DFT results

At the SevenNet-l3i5 (machine-learned potential) level, Ag2Mg2CO [R3m] ((0001) in-plane biaxial strain of +0.8%) shows an E_strained − E_unstrained of 0.772 meV per atom and a mean in-plane stress σ∥ (positive = tensile) of 0.954 GPa.
At the PET-OMat-S (machine-learned potential) level, Ag shows an atomic volume of 18 A^3/atom. When Ag (Fm-3m) is measured, the volume is 17.05 Å³/atom (293 K, diffraction).
According to DFT-PBEsol, ordered TiGe0.5Si1.5 [C222] ([001] axis strained uniaxially by +0.75%) (remark: doubtful: the average over energy may be far from the value at the Fermi level itself, and can even change the other way) has a N(E) within ~0.4 eV of EF of 0.363 states/eV per atom.
According to DFT-PBEsol, ordered Ta0.5Nb0.5Si [R-3m] (at p = 10 GPa) has a N(E) within ~0.2 eV of EF of 0.615 states/eV per atom.
According to PET-OMAD-S (machine-learned potential), BaAl2HfO6 [P4/mmm] (at p = 6 GPa) has an atomic volume of 10 A^3/atom.
According to DFT-PBEsol, Fe4CoPt5 [P4/mmm] (uniaxial ε_[100] = -2.25%, ε⊥ = 0) (remark: doubtful) has an E_strained − E_unstrained of 10.76 meV per atom.
At the MACE-MPA-0 (machine-learned potential) level, Pb2ZnS3 [P3m1] shows an atomic volume of 29 A^3/atom.
According to MEAM (force field), MnFeCo [I4mm] (-2% uniaxial strain along [110]) has an atomic volume of 12 A^3/atom.
According to PET-OMat-S (machine-learned potential), ordered MgGe0.5Si0.5N2 [P21] has a bulk modulus B0 of 156 GPa.
According to HSE06@PBE, a sheet of ordered GaTe0.5Se0.5 (remark: doubtful) has an ionization potential of 5.6 eV.
At the PET-OMat-S (machine-learned potential) level, MnFe3Pd2Pt2 [P4mm] shows an isotropic shear modulus μ (Hill approximation) of 70.99 GPa, an E_Hill of 184.8 GPa, a C11 of 269.4 GPa, a C12 of 58.51 GPa, a C13 of 129.0 GPa and a C33 of 230.5 GPa.
According to DFT-PBE, W6Mo [R-3] ((0001) in-plane biaxial strain of +3%) has an atomic volume of 17 A^3/atom.
According to DFT-PBE, a sheet of PbBi2Te4 has a conduction-band effective mass of 0.10 m₀.
At the DFT-PBEsol level, InSb [P4/mmm] (at 0.5 GPa) shows a N(E) within ~0.2 eV of EF of 0.524 states/eV per atom and an average band velocity magnitude at EF of 11.01 10⁵ m/s.
At the PBE+U level, GdFe4B4 [P42/n] shows a maximum spin magnetic moment on a single atom of 6.900 μB.
At the DFT-r2SCAN level, a sheet of BiSbI6 (+1% uniaxial strain along a shortest lattice vector) shows an electron affinity (EA) of 4.0 eV.